## HfPb<sub>2</sub>O<sub>4</sub> (I4/mmm), on the lattice of Ba2HfO4
hybrid DFT (HSE06) results
calculated bandgap energy: 2.74 eV

## tantalum disulfide (R-3m), -2% uniaxial strain along [11-20]
HSE06+D3(BJ) results
calculated bandgap energy: 0.00 eV

## Ni<sub>3</sub>Co<sub>5</sub> (Cmmm), +0.75% uniaxial strain along [100]
DFT-PBEsol results
calculated bandgap energy: 0.00 eV

## Ir<sub>8</sub>ReMn (P4/m), spins 120° spiral
DFT-PBEsol results
calculated bandgap energy: 0.00 eV

## ReV<sub>8</sub> (I4/mmm)
HSE12s results
calculated bandgap energy: 0.00 eV

## MgSe2 (P-3m1)
DFT (r2SCAN) results
calculated bandgap energy: 0.00 eV

## Mg<sub>6</sub>S<sub>2</sub>SeTe<sub>3</sub> (P3m1)
hybrid DFT (HSE06) results
calculated bandgap energy: 2.38 eV

## dicobalt boride (I4/mcm), at 5 GPa
hybrid DFT (HSE06) results
calculated bandgap energy: 0.00 eV
experiment: Co2B (I4/mcm) at ambient pressure: band gap 0 eV (a metal, no gap)

## WCo3Si5 (I-4m2), +1.6% biaxial strain in the (001) plane, other dimensions held
HISS+SOC results
calculated bandgap energy: 0.00 eV

## InSiO<sub>3</sub> (P-31m), -2% uniaxial strain along [1-100]
evGW0@r2SCAN results
calculated bandgap energy: 4.46 eV

## ordered ZnS<sub>0.5</sub>Se<sub>0.5</sub> (Cmc2<sub>1</sub>)
PBEsol+D3(BJ) results
calculated bandgap energy: 1.39 eV

## CuSc<sub>5</sub>Se<sub>6</sub>S<sub>2</sub> (R3m), +1% biaxial strain in the (0001) plane
hybrid DFT (HSE06) results
calculated bandgap energy: 1.96 eV

## alpha-boron trioxide (P3<sub>1</sub>21), started as P3121
PBE0 results
calculated bandgap energy: 9.20 eV
experiment: band gap 9.0 eV (α, hexagonal)

## Na2MnTeO6 (R3), spins ferromagnetic
M08-HX results
calculated bandgap energy: 6.99 eV

## Ni<sub>2</sub>Ca<sub>2</sub>O<sub>5</sub> (P4/mmm)
hybrid DFT (HSE06) results
remark: doubtful
calculated bandgap energy: 0.92 eV

## Ba2BiTaO6 (C2/m), -4.5% uniaxial strain along [010]
DFT (LDA) results
calculated bandgap energy: 2.09 eV
experiment: Ba2BiTaO6 (R-3): band gap 3.2 eV (film, 40 nm, optical absorption)

## Mg<sub>2</sub>BaP<sub>2</sub> (I4/mmm)
DFT (r2SCAN) results
calculated bandgap energy: 1.06 eV

## In<sub>2</sub>CuCo<sub>2</sub> (I4/mmm), -2.4% uniaxial strain along [100]
PBEsol+SOC results
calculated bandgap energy: 0.00 eV

## Pt<sub>2</sub>FeMn<sub>3</sub> (P4/mmm)
OFR2 results
calculated bandgap energy: 0.00 eV

## SnTe<sub>3</sub> (P4/nmm)
hybrid DFT (HSE06) results
calculated bandgap energy: 0.00 eV

## InZr<sub>3</sub>N<sub>2</sub> (P6<sub>3</sub>/mmc), at 16 GPa
hybrid DFT (HSE06) results
calculated bandgap energy: 0.00 eV

## SnHf<sub>2</sub>S<sub>4</sub>Se<sub>2</sub> (P3m1), +0.75% biaxial strain in the (0001) plane
HSE06+D3(BJ) results
calculated bandgap energy: 1.38 eV

## PtSn4 (Ccce), +1% uniaxial strain along [100], other dimensions held
MS-PBEl results
calculated bandgap energy: 0.00 eV
experiment: unstrained PtSn4 (orthorhombic PtSn4 type, Ccce): band gap 0 eV (metallic, no gap)

## TiNi6Al (Pmm2)
vdW-DF-C09 results
calculated bandgap energy: 0.00 eV

## Al<sub>4</sub>Ga<sub>2</sub>P<sub>3</sub>As<sub>3</sub> (Cm)
DFT (r2SCAN) results
calculated bandgap energy: 1.65 eV

## gamma-In<sub>4</sub>Cu<sub>9</sub>, at 10 GPa
MN12-SX results
calculated bandgap energy: 0.00 eV

## InB<sub>3</sub>As<sub>4</sub> (Cm)
hybrid DFT (HSE06) results
calculated bandgap energy: 0.00 eV

## Cu<sub>2</sub>NiTi (F-43m)
hybrid DFT (HSE06) results
calculated bandgap energy: 0.00 eV

## Ga4Al3SbAs6 (R3m), +2.25% shear strain between [11-20] and [0001]
PBEsol+D3 results
calculated bandgap energy: 0.00 eV

## ZnMgCaSi<sub>2</sub> (I-4m2)
hybrid DFT (HSE06) results
calculated bandgap energy: 0.00 eV

## NiPd<sub>6</sub>Co<sub>2</sub> (Fmmm), -1.5% biaxial strain in the (001) plane
PBEsol+DMFT results
calculated bandgap energy: 0.00 eV

## Al<sub>5</sub>Ni<sub>4</sub>Ta (P4/mmm), +1.5% biaxial strain in the (001) plane
DFT-PBEsol results
calculated bandgap energy: 0.00 eV